With GGA-PBEsol, we obtain for wurtzite InSb (-1% isotropic strain within the (0001) plane) an energy relative to the unstrained cell of 2.457 meV/atom and a mean in-plane stress, positive in tension of -0.984 GPa.

Calculations on Ba2ZrPbO6 (P4/mmm, No. 123) with GGA-PBEsol yield a bulk modulus of 141 GPa.

With GGA-PBE, we obtain for SnSi4Ge5 (Imm2, No. 44) a volume of 23.9 Å³ per atom.

Calculations on cubic CaTiO3 (16 GPa) with MACE-MPA-0 (machine-learned potential) yield a volume of 10.9 Å³ per atom. As measured, CaTiO3 (Pnma) at ambient pressure has a volume of 11.18 Å³/atom (298 K, diffraction).